Computed values

Calculations on YPt₂Ge₂ (P4/nmm, #129) (pressure: 3 GPa) with PBEsol yield a lattice constant a of 4.061 Å, a lattice constant c of 10.71 Å, a density of 11.74 g/cm³, a mean distance to the nearest neighbour of 2.575 Å, a shortest distance from Y to its first shell of neighbours of 3.070 Å and a longest distance from Y to its first shell of neighbours of 3.441 Å.

Calculations on AuGeSb (F-43m) with optB88-vdW yield a volume of 24.9 Å³/atom.

With HSE06+D3, we obtain for WMo₂S₂Se₄ (Cm, #8) (-3.6% biaxial strain parallel to (001), zero out-of-plane strain) a computed smallest direct gap of 1.919 eV, an energy relative to the unstrained cell of 28.50 meV/atom and a mean in-plane stress, positive in tension of -7.107 GPa.

With rev-vdW-DF2, we obtain for S₂I (C2/m, #12) a formation energy of -0.03 eV/atom.

With HSE06, we obtain for CaZrSi₂O₇ (C2, #5) (remark: doubtful) a hole mass (harmonic mean over directions) of 2.621 m_e.

Calculations on B₃Al₃As₂Sb₄ (P3m1, #156) with PBEsol yield a bulk modulus of 68 GPa.

With LDA, we obtain for Cd3HgTe4 (Pmm2) (remark: doubtful: it includes the strain energy of another functional's geometry) an energy relative to the I-42m order of 0.271 meV/atom.

Calculations on C14H24Si2 (C2/m) with LDA (remark: doubtful: it includes the strain energy of another functional's geometry) yield a formation energy of -0.09 eV/atom.

Calculations on calcite-type indium orthoborate with r2SCAN yield a volume of 10.5 Å³/atom. Experiment gives InBO3 (R-3c) a volume of 10.36 Å³/atom (296 K, diffraction).

Calculations on CuCo₅ (Cmmm, #65) (+2.25% (100) biaxial strain) with HSE06 yield a computed band gap of 0.00 eV.

With OFR2, we obtain for MoSn₂S₂Se₄ (P3m1, #156) a density of states within about 0.2 eV of the Fermi level of 0.203 states/eV per atom.

With rev-vdW-DF2, we obtain for Ge2ZrF8 (C2/m) (-0.5% uniaxial strain along [010]) a hole mass (harmonic mean over directions) of 1.582 m_e, an energy relative to the unstrained cell of 0.164 meV/atom and a uniaxial stress, positive in tension of -0.549 GPa.

With r2SCAN, we obtain for Ba₂BiTaO₆ (C2/m, #12) (-1.5% (010) biaxial strain) a volume of 15.5 Å³/atom.

Calculations on Ir₅Ni₃ (I4̄m2, #119) (-1.6% (001) biaxial strain) with HSE06 yield a volume of 12.6 Å³/atom.

With TASK, we obtain for SnPbMg₂Se₂Te₂ (P3m1, #156) (-3% (0001) biaxial strain) a hole mass (harmonic mean over directions) of 0.585 m_e and a median energy of the optical transitions of 5.024 eV.

Calculations on stannite copper cadmium germanium selenide (I4̄2m, #121) (+2% (001) biaxial strain) with PBEsol+D3(BJ) yield an energy relative to the unstrained cell of 3.392 meV/atom and a mean in-plane stress, positive in tension of 1.285 GPa.

With HSE06, we obtain for CaSc2O4 (Pnma) (+4.5% uniaxial strain along [010], other dimensions held) a computed band gap of 5.20 eV.

With rMGGAC, we obtain for WCr₂PtC (P4/mmm, #123) (+1% biaxial strain parallel to (001), zero out-of-plane strain) a net magnetic moment of 0.00 μB/atom.

With PBEsol, we obtain for Ti₂Nb₂MoNi (P4mm, #99) (+3% (110) biaxial strain) a volume of 15.8 Å³/atom.

With HSE06, we obtain for Ca3CoO (Pm-3m) (remark: doubtful) a formation energy of -1.07 eV/atom.

Calculations on NaSr₂Ca₂B₃N₆ (Fmmm, #69) with PBEsol yield a transverse speed of sound in a polycrystal of 3.675 km/s and an elastic Debye temperature of 505.2 K.

With PBEsol, we obtain for Ta6GaAl (P-6m2) (on the lattice of Zr6GaAl) a computed band gap of 0.00 eV.

Calculations on TaMoCo₃Al₃ (Pmm2, #25) with AM05 yield a net magnetic moment of 0.15 μB/atom.

With r2SCAN+rVV10, we obtain for C₆H₁₈Cr₂N₁₂ (R3̄, #148) ([11̄00] axis strained uniaxially by -0.8%) a volume of 10.0 Å³/atom.